At the BEEF-vdW level, Na3LiTe2 in P-4m2 shows a calculated E_g (direct) of 2.285 eV.
At the HSE06 level, Tl2NaInF6 in I4/m shows a calculated E_g (direct) of 5.524 eV and a reciprocal of the direction-averaged inverse hole effective mass of 2.169 m₀.
In the lab, CsCl (Pm-3m) shows a band gap of 8.0 eV. According to DD-PBE0, CsCl in P63/mmc has a calculated E_g (direct) of 8.350 eV.
At the r2SCAN level, BaPdSb2 in Cmcm shows an average volume per atom of 28.5 Å^3/atom.
At the PBEsol level, ZnHgTi2O6 in R3 shows an isotropic aggregate V_S of 2.273 km/s and a Debye temperature Θ_D from the average sound velocity of 343.4 K.
According to r2SCAN-L, MgAl2Si2 in P-3m1 has a DOS within ~0.2 eV of E_F of 0.117 states/eV per atom.
According to PET-OMAD-S (machine-learned potential), Bi2Ti4O11 in C2/m (+1% uniaxial strain along [010], other dimensions held) has an energy difference ΔE with respect to the unstrained lattice of 1.201 meV per atom and a uniaxial stress (tension positive) of 3.175 GPa.
At the PBEsol level, Ti6CN5 in R32 shows a single-crystal elastic constant C13 of 89.51 GPa, a single-crystal elastic constant C33 of 741.2 GPa, a single-crystal elastic constant C44 of 83.26 GPa, a maximum local spin moment of 0.189 μB, a Poisson's ratio from the Hill-averaged bulk and shear moduli of 0.271 and a longitudinal sound velocity v_l (polycrystalline) of 9.340 km/s.
In experiments on unstrained VPt (P4/mmm), the volume is 14.08 Å³/atom (diffraction). According to PET-OMat-S (machine-learned potential), VPt in P4/mmm (-1% biaxial strain in the (001) plane) has an average volume per atom of 14.1 Å^3/atom.
According to r2SCAN+D3(BJ), CS2 in R-3c (at 4 GPa) has a calculated E_g of 2.27 eV.
At the LDA level, HfCuGa in P-6m2 shows a DOS within ~0.4 eV of E_F of 0.412 states/eV per atom.
At the vdW-DF3-opt1 level, Cd4HgSe5 in R3m shows an average volume per atom of 28.7 Å^3/atom.
At the PET-OMat-S (machine-learned potential) level, SrOsIrSe6 in P312 (remark: doubtful: it relaxed to a cell whose proportions differ from the given one's by over 8%) shows an average volume per atom of 25.3 Å^3/atom.
At the PBEsol level, MoAlGe in P3212 shows an average volume per atom of 14.8 Å^3/atom.
According to PBEsol, Cd4SSeTe2 in R3m has a ΔH_f of -0.46 eV per atom.
According to rMS-RPBEl, TiW2 in Cmme has a DOS within ~0.2 eV of E_F of 1.049 states/eV per atom.